First-principles data

At the DFT (PBEsol) level, Ca3P2 (P-3m1) (-2% uniaxial strain along [11-20]) shows a harmonic average of the effective mass of holes over crystal directions of 0.498 mₑ, a ΔE vs. the undeformed cell of 0.841 meV/atom and a uniaxial stress σ (positive in tension) of -0.604 GPa. At the DFT (PBE) level, AlCoPtNi (Pmmm) shows a theoretical E_gap of 0.00 eV. At the GW (G0W0 from LDA) level, KSr2AsCl2 (P-6m2) shows a theoretical direct band gap of 0.886 eV. According to rev-vdW-DF2, MoAl (Cmmm) has a N(E) within ~0.2 eV of E_F of 0.571 states/eV per atom and an average electron speed at the Fermi level of 6.125 10⁵ m/s. At the DFT (PBE) level, Mn2PCl (P-6m2) (on the lattice of Mn2AsCl) shows a mean distance to the closest neighbouring atom of 2.602 Å and an avg. NN distance at the P site (6 neighbors) of 2.506 Å. At the r2SCAN+D3(BJ) level, simple cubic elemental bismuth shows an atomic volume of 33.9 Å3/atom. When Bi (R-3m) is measured, the volume is 35.07 Å³/atom (78 K, diffraction). According to optB86b-vdW, BaSrTi2O6 (Cm) (+1.5% shear strain between [100] and [010]) has an effective mass of electrons of 0.67 mₑ. At the DFT (PBE) level, GaAlAsSb (P3m1) shows an atomic volume of 26.7 Å3/atom. At the PET-OMAD-S (machine-learned potential) level, a 2D slab of P2Se3 (diphosphorus triselenide) (+2% in-plane uniaxial strain perpendicular to the shortest lattice vector, other dimensions fixed) shows a ΔE vs. the undeformed cell of 2.485 meV/atom and a σ_2D (uniaxial, tensile positive) of 0.828 N/m. At the DFT (PBE) level, theta-tantalum mononitride (P-6m2) (remark: without LO-TO splitting) shows a highest-frequency Γ mode without LO–TO splitting of 531 cm⁻¹. At the DFT (r2SCAN) level, InGaAl4N6 (Cm) shows a theoretical direct band gap of 2.911 eV. According to DFT (PBEsol), La2MnAlO6 (C2/m) has an atomic volume of 11.3 Å3/atom. According to DFT (PBE), Cr6Ga2Al3 (P63mc) has a largest local magnetic moment (spin contribution) of 2.300 μB. According to DFT (PBE), FePtNi2 (P-6m2) (-2.4% uniaxial strain along [1-100]) has an atomic volume of 12.5 Å3/atom. At the DFT (r2SCAN) level, Cu2PtNi (Cmmm) shows an average electron speed at the Fermi level of 3.731 10⁵ m/s and a largest local magnetic moment (spin contribution) of 0.790 μB. At the DFT (PBE) level, half-Heusler TiPtGe (+2.4% [001] uniaxial strain) (remark: without LO-TO splitting) shows a highest-frequency Γ mode without LO–TO splitting of 236 cm⁻¹. According to mBJ, Mg2SiO4 (Fd-3m) (remark: doubtful) has a harmonic average of the effective mass of holes over crystal directions of 3.166 mₑ. According to HSE06@PBE, Ga6Al2P7As (P3m1) (biaxially strained by +1.5% in the (0001) plane) has a theoretical E_gap of 1.86 eV. According to DFT (PBE), L12 MnPd3 has a magnetic moment per atom of 1.15 μ_B/atom. According to GW (G0W0 from PBE), ordered AlP0.75As0.25 (R3m) ([0001]–[11-20] shear strain: +4.5%) has a theoretical direct band gap of 2.771 eV. According to SevenNet-l3i5 (machine-learned potential), Ca2CdZnSe4 (P4/mmm) has a ΔH_f of -1.17 eV atom⁻¹. According to DFT (r2SCAN), ordered Si0.25Ge0.75O2 (C2) (+1% [100] uniaxial strain) has an effective mass of electrons of 0.49 mₑ. At the MS2 level, CsHf2P2 (I4/mmm) shows a N(E) within ~0.2 eV of E_F of 0.465 states/eV per atom. At the DFT (PBEsol) level, ordered Na0.5Li0.5Te (P63/mmc) shows a mass per unit volume of 4.319 g/cm^3, a mean distance to the closest neighbouring atom of 2.988 Å, a lattice parameter a of 4.775 Å, a lattice constant c of 11.11 Å and an avg. 1NN shell distance (Te site) of 2.890 Å.